Computed values

With r²SCAN, we obtain for HfMo (Pm-3m) a density of 12.56 g/cm^3, an energy relative to the most stable decomposition products of 187 meV atom⁻¹, an E_coh per atom of 5.93 eV/atom and a N(EF) of 1.83 per eV per atom.
With DD-RSH-CAM with spin-orbit coupling, we obtain for rhombohedral In7AsP6 (R3, No. 146) a calculated bandgap of 1.26 eV.
With r2SCAN+rVV10, we obtain for SnGe4Si (P42/n) a volume per atom of 24.5 A^3/atom.
With r2SCAN+rVV10, we obtain for Sr3Pt2Sb2IF (R3m) a shear modulus of elasticity of 12 GPa and a modulus of elasticity of 33 GPa.
Calculations on rhombohedral Sc3InO6 (R3, No. 146) with r²SCAN yield a shear modulus of elasticity of 82 GPa and a modulus of elasticity of 214 GPa.
With the study of adsorption in HSE06 (starting from r2SCAN's structures), we obtain for the (110) surface plane of monoclinic MgNiP2O7 (C2, No. 5) a ΔE_ads(CO) at the HSE06 level of -0.52 eV.
Calculations on hexagonal ScMn6Ge6 (P6/mmm, No. 191) with r²SCAN yield a max. atomic moment of 2.42 Bohr magnetons, a saturation magnetization of 0.00 T, a modulus of the electron spin polarization P(EF) of 0.00 % and an energy change from FM to the most stable non-FM ordering of -15 meV per magnetic atom. When it is measured, the ordered moment is 2.12 μB (for Mn, at 1.5 K, by neutron diffraction, on a powder).
With r²SCAN, we obtain for the (01-14) surface of Ac6GeTe5 (P-3m1) a r²SCAN adsorption energy E_ads of molecularly adsorbed H2 of -0.13 eV.
Calculations on tetragonal Na5TaWSe8 (P-4, No. 81) with r2SCAN+rVV10 yield an incompressibility of 20 GPa.
Calculations on rhombohedral Ba3Sc4O9 (R-3, No. 148) with HSE yield a magnetic moment per atom of 0.00 μB/atom.
Calculations on Sr3Mg2As2Se2 (R-3m) with HSE yield a calculated bandgap of 2.15 eV.
With r2SCAN+rVV10, we obtain for the (111) surface plane of tetragonal Hf2Pt2SnGe (I-42d, No. 122) (remark: may be polar) a specific surface energy of 2.24 J m-2.
With r²SCAN, we obtain for cubic LuZr3N4 (Pm-3m, No. 221) a magnetic moment per atom of 0.00 μB/atom.
With r²SCAN, we obtain for rhombohedral MgPt3 (R-3m, No. 166) a magnetic moment per atom of 0.00 μB/atom.
Calculations on Mn2FeCo3Si2 (R3m) with r²SCAN yield a ΔHf of -0.36 eV/atom.
Calculations on RbV4O10 (Immm) with r²SCAN (remark: the magnetic order is undecided) yield a magnetic moment per atom of 0.07 μB/atom.
Calculations on monoclinic RbSr3Cu11GaO16 (Cm, No. 8) with HSE yield a magnetic moment per atom of 0.03 μB/atom.
Calculations on monoclinic AgVO4 (C2/c, No. 15) with r2SCAN+U yield a volume per atom of 16.2 A^3/atom.
Calculations on trigonal NiOs9Cu6Zn2H2 (P3m1, No. 156) with r²SCAN yield a ΔHf of 0.05 eV/atom.
Calculations on cubic KTa(BO3)2 (Pa-3, No. 205) with r²SCAN yield a density of 4.78 g/cm^3, an energy relative to the most stable decomposition products of 64 meV atom⁻¹ and an E_coh per atom of 6.54 eV/atom.
Calculations on AlP (P63mc) with r2SCAN+rVV10 yield a density of 2.35 g/cm^3, an energy relative to the most stable decomposition products of -559 meV atom⁻¹ and an E_coh per atom of 4.37 eV/atom. As measured, AlP (cubic, F-43m) has a density of 2.4 g/cm³ (300 K). As measured, AlP (zincblende, F-43m) has a cohesive energy of 4.2 eV per atom.
With HSE06 with spin-orbit coupling, we obtain for skippenite (Bi2TeSe2) (R-3m) a HSE06 direct–fundamental gap difference including SOC of 0.00 eV and a spin–orbit lowering of the HSE06 gap Eg of 1.01 eV.
Calculations on monoclinic ZrTi2N3 (C2/m, No. 12) with r²SCAN yield a magnetic moment per atom of 0.00 μB/atom.
Calculations on the (11-1) surface plane of monoclinic TlCaB5O10 (P2_1/c, No. 14) with r²SCAN yield a VBM depth below vacuum of 6.17 eV.
With r²SCAN, we obtain for hexagonal BaF2 (P-62m, No. 189) a shear modulus of elasticity of 27 GPa and a modulus of elasticity of 73 GPa. In the lab, BaF2 (Fm-3m) shows a shear modulus of 25.2 GPa and a Young's modulus of 66.8 GPa (298 K, Hill average of single-crystal elastic constants).
With r²SCAN, we obtain for KNbO2 (Cm) a ΔHf of -2.22 eV/atom.
With r2SCAN+U, we obtain for monoclinic Mg2FeTa2O8 (C2/c, No. 15) (remark: the magnetic order is undecided) a max. atomic moment of 3.44 Bohr magnetons, a saturation magnetization of 0.32 T and an energy change from FM to the most stable non-FM ordering of -1 meV per magnetic atom.
Calculations on trigonal H6Si2C2O3 (P321, No. 150) with HSE yield a calculated lowest direct bandgap of 6.70 eV.
With r²SCAN, we obtain for the (210) surface plane of cubic NaRh2Al (Fm-3m, No. 225) a specific surface energy of 0.88 J m-2.
Calculations on the (100) surface plane of orthorhombic RbLiO (Cmce, No. 64) with r²SCAN yield a VBM depth below vacuum (semi-local functional) of 1.60 eV and an electron affinity (semilocal DFT) of -1.47 eV.
With r²SCAN, we obtain for the (101) surface plane of orthorhombic Ti3Sb (Cmme, No. 67) an electron work function of 3.90 eV.
With r2SCAN+rVV10, we obtain for rhombohedral ordered RuTe1.75Se0.25 (R3, No. 146) a magnetic moment per atom of 0.00 μB/atom.